When unstrained MgTe (P63mc) is measured, the volume is 32.42 Å³/atom (diffraction). According to revPBE, wurtzite MgTe [P63mc] (+0.5% biaxial strain in the (0001) plane) has a volume of 36 Å³/atom.
According to PW91, a 2D sheet of Al2NCl has a mean electron effective mass of 0.65 m_e.
At the PBEsol+D3 level, Cd2Hg3ZnTe6 [P3m1, #156] (P3m1 ordering, 10% unlike pairs) shows a calculated band gap of 0.0 eV.
At the PBE level, WTiN [Pmn21, #31] shows a density of states within about 0.2 eV of the Fermi level of 0.494 states/eV per atom.
According to PBE, GeSi2O6 [C2, #5] (uniaxial strain ∥ [100]: +2.4%, transverse dimensions constant) has a mean electron effective mass of 0.55 m_e.
When SnO2 (Pbcn) is measured, the band gap is 3.74 eV (film, optical transmission). At the HSE06@PBE level, α-PbO2-type tin dioxide [Pbcn, #60] (-2% isotropic strain within the (010) plane) shows a calculated smallest direct gap of 3.236 eV.
According to PBE, Sr5Ni14B10 [Fmmm, #69] has a lattice constant a of 5.263 Å, a lattice constant b of 9.381 Å and a lattice constant c of 28.42 Å.
According to HSEsol, Sn3MoSe4Te4 [P3m1] has a calculated band gap of 0.0 eV.
At the PBE level, FeAgSnSb [Pmn21] shows a formation energy of 0.2 eV/atom.
At the PET-OMat-S+D3(BJ) (machine-learned potential) level, WSSe [P-3m1, #164] (+1.5% [1-100]/[11-20] shear strain) shows an energy relative to the unstrained cell of 1.070 meV/atom and a shear stress of 1.229 GPa.
At the LDA level, Ag3Cu3Sn2 [Amm2, #38] (+0.8% isotropic strain within the (001) plane) shows a density of states within about 0.2 eV of the Fermi level of 0.267 states/eV per atom.
At the LDA level, GeSi2N4 [Pm] (+2% uniaxial strain along [010]) shows a volume of 11 Å³/atom.
According to SevenNet-0 (machine-learned potential), LiInHf2O6 [R3, #146] has an elastic constant C44 of 43.94 GPa, a Poisson's ratio (Hill average) of 0.293, a longitudinal speed of sound in a polycrystal of 4.790 km/s, a transverse speed of sound in a polycrystal of 2.590 km/s and an elastic Debye temperature of 371.0 K.
At the r2SCAN level, TiSO5 [Pnma, #62] (+0.8% isotropic strain within the (001) plane) (remark: doubtful) shows a mean electron effective mass of 1.12 m_e.
At the MACE-MPA-0 (machine-learned potential) level, MgPtTiO4 [Imma, #74] (remark: without LO-TO splitting) shows a highest zone-center phonon frequency of 554 cm-1.
In the lab, SnTe (Fm-3m) at ambient pressure shows a volume of 31.55 Å³/atom (diffraction). At the LDA level, rock-salt SnTe [Fm-3m] (at 1.5 GPa) shows a volume of 30 Å³/atom.
According to PBE, 2H-aluminum phosphide has a volume of 21 Å³/atom.
At the rev-vdW-DF2 level, TaNbP2 [Fmm2, #42] (remark: doubtful: it includes the strain energy of another functional's geometry) shows a formation energy of -1.0 eV/atom.
According to PBE+D3(BJ), HfZrS2Se2 [Cm, #8] (remark: doubtful) has a mean electron effective mass of 0.50 m_e.
At the PBE+U level, NaFeRhF6 [P42nm, #102] shows a lattice constant a of 4.906 Å and a lattice constant c of 9.832 Å.
According to vdW-DF-cx, La2Ir2Ga3Sb3 [Cm, #8] (-1% isotropic strain within the (001) plane) has a calculated band gap of 0.0 eV.
At the LDA level, AlW [Cmmm, #65] shows a volume of 15 Å³/atom.
At the r2SCAN+rVV10 level, MgSn3O4 [P4mm, #99] (remark: doubtful: it includes the strain energy of another functional's geometry) shows a formation energy of -1.7 eV/atom.
At the PBE level, ScAlN2 [P3m1, #156] (P = 12 GPa) shows a static dielectric constant of 11.